We ran rVV10 on fluorite-type NpH2 ((001)-plane biaxial strain: +2.4%, cell clamped out of plane) (remark: not the ground state) and found that its total magnetic moment per atom is 1.34 μ_B/atom.

We ran r²SCAN on MnMgF6 (space group Fm-3m, #225) (magnetic ordering: 90° spiral) and found that its total magnetic moment per atom is 0.00 μ_B/atom.

We ran r²SCAN on ZnPt5Co4 (space group P4/mmm, #123) and found that its total magnetic moment per atom is 0.99 μ_B/atom.

We ran TM on Zn2Au2Co2ZrHf (space group P-4m2, #115) and found that its total magnetic moment per atom is 0.40 μ_B/atom.

We ran v2-sregTM on CdI2-type FeBr2 (space group P-3m1, #164) (magnetic ordering: UUD) and found that its total magnetic moment per atom is 0.44 μ_B/atom. Experimentally, FeBr2 (P-3m1) has a saturation moment per atom of 1.416 μB (in a saturating field, 4.2 K, magnetization above the metamagnetic transition at 3.15 T).

When CuCoRhMo (space group F-43m, #216) is calculated with LDA (remark: not the ground state), the total magnetic moment per atom is 0.00 μ_B/atom.

When VSr2O4 (space group I4/mmm, #139) (constrained to the Sr2SiO4 lattice) is calculated with HSE06, the total magnetic moment per atom is 0.14 μ_B/atom.

We ran MS-B86bl on Ag3Pt4Ir (space group P3m1, #156) (remark: doubtful) and found that its total magnetic moment per atom is 0.03 μ_B/atom.